At the SevenNet-0 (machine-learned potential) level, NaLaHf2O6 [P4/mmm] (remark: without LO-TO splitting) shows a top optical phonon of 764 cm-1.
According to PBEsol, Sc4YBN6 [P3m1] has a volume of 14 Å³/atom.
At the PBE level, WMn2Al [Fm-3m] shows a net moment of 0.2 μB/atom.
At the PBE level, beta-silicon nitride (under biaxial strain of -1% in the (0001) plane) shows a volume of 10 Å³/atom. In experiments on unstrained Si3N4 (P63/m), the volume is 10.39 Å³/atom (150 K, diffraction).
According to PBE, Na2TaNbO6 [R-3] (remark: doubtful) has a mean electron mass of 0.48 m_e.
According to Stillinger-Weber (force field), Hg3Zn5S8 [P3m1] (remark: without LO-TO splitting) has a top optical phonon of 455 cm-1.
At the PET-OMat-S (machine-learned potential) level, Ni3Cu [I4/mmm] shows an energy of formation of 0.0 eV/atom.
According to LAK, BaSrTiRuO6 [P4mm] (under biaxial strain of -2.25% in the (110) plane) (remark: doubtful) has a spin polarisation near the Fermi level of -91.69 % and a largest spin moment on one atom of 1.401 μB.